Simulation summary

| Crystal | Space group | System | Method | Volume per atom [A^3/atom] | experiment |
|---|---|---|---|---|---|
| Ba2ZrPdO6 | Fm-3m | - | DFT (PBEsol) | 13.4 | - |
| PdPtSn2S8 | P-1 | +1.2% (100) biaxial strain | HSE06+D3(BJ) | 19.9 | - |
| Na2Mg2PSb | P4mm | - | r2SCAN meta-GGA | 24.2 | - |
| MoPt3 | P63/mmc | - | PET-OMat-S (machine-learned potential) | 15.5 | - |
| Rh10NiPt | I4/mmm | - | SevenNet-l3i5 (machine-learned potential) | 14.1 | - |
| AlZr2Ti | P4/mmm | - | OFR2 | 19.5 | - |
| Zr3NbC2N2 | P-6m2 | - | DFT (PBEsol) | 11.8 | - |
| CoGe2 | Cmce | +1.5% (100) biaxial strain | DFT (PBEsol) | 14.3 | - |
| LuGeBi | Cmcm | - | DFT (PBEsol) | 23.7 | - |
| Ba2HgP2 | I4/mmm | - | PET-OMat-S (machine-learned potential) | 36.2 | - |
| Cl | P2_1/c | under 1.5 GPa pressure | r²SCAN+D3(BJ) | 24.3 | Cl (Cmce) at ambient pressure: volume = 28.35 Å³/atom (100 K, diffraction) |
| L12 NbRu3 | Pm-3m | - | HSE06 hybrid DFT | 14.2 | - |
| pyrite-type RuTe2 | - | under 2 GPa pressure | DFT (PBEsol) | 21.5 | RuTe2 (Pa-3) at ambient pressure: volume = 21.75 Å³/atom (diffraction) |
| KHSe | R3m | - | r2SCAN meta-GGA | 25.4 | - |
| LaPdSi | P-6m2 | +2.4% uniaxial strain along [1-100] | AM05 | 21.7 | - |
| Hf2ZnN | P63/mmc | - | r2SCAN meta-GGA | 15.5 | - |
| LaGaSe2 | R-3m | - | WC | 28.7 | - |
| Zr3Te5Se | R3 | - | HSE06+D3(BJ) | 27.3 | - |
| ZrTiTa2Nb4Ge4 | I4mm | - | HSE06 hybrid DFT | 17.3 | - |
| GaAl3N4 | C2/m | - | r2SCAN meta-GGA | 8.5 | - |
| SO2 | Aea2 | under 1 GPa pressure | r²SCAN+D3(BJ) | 16.1 | SO2 (Aea2) at ambient pressure: volume = 18.45 Å³/atom (143 K, diffraction) |
| Ta2WNb | F-43m | - | r2SCAN meta-GGA | 17.4 | - |
| NiAg3 | P4/mmm | - | EAM (force field) | 15.9 | - |
| CaPb2WO6 | C2/m | - | MS-PBEl | 14.7 | - |